First-principles data

Calculations on LiInGeTe4 [Pc, no. 7] with r2SCAN+rVV10 yield a cell volume per atom of 32.4 Å3/atom. With r²SCAN, we obtain for SrPtP [P213, no. 198] a cell volume per atom of 21.8 Å3/atom. With r²SCAN, we obtain for LiRe2 [P63/mmc, no. 194] a cell volume per atom of 15.0 Å3/atom. Calculations on MgCd3O4 [Pmn21, no. 31] with HSE06 yield a cell volume per atom of 15.1 Å3/atom. Calculations on RbZrSe2 [R-3m, no. 166] with r2SCAN+rVV10 yield a cell volume per atom of 26.4 Å3/atom. With r2SCAN+D4, we obtain for iodine monochloride [P63/m, no. 176] a cell volume per atom of 39.7 Å3/atom. In experiments on ICl (P21/c), the volume is 35.72 Å³/atom (diffraction). Calculations on Mn5Si3-type Y5Si3 with r2SCAN+rVV10 yield a cell volume per atom of 24.6 Å3/atom. With r²SCAN, we obtain for Yb2Pd3Ge5 [Ibam, no. 72] a cell volume per atom of 18.5 Å3/atom. With r2SCAN+D4, we obtain for RhAsTe [P213, no. 198] a cell volume per atom of 19.7 Å3/atom. With r²SCAN, we obtain for Ac3GaN [Pnma, no. 62] a cell volume per atom of 29.4 Å3/atom. With r²SCAN, we obtain for BaMgSn [P4/nmm, no. 129] a cell volume per atom of 33.3 Å3/atom. With r²SCAN, we obtain for YGeB [I41md] a cell volume per atom of 15.8 Å3/atom.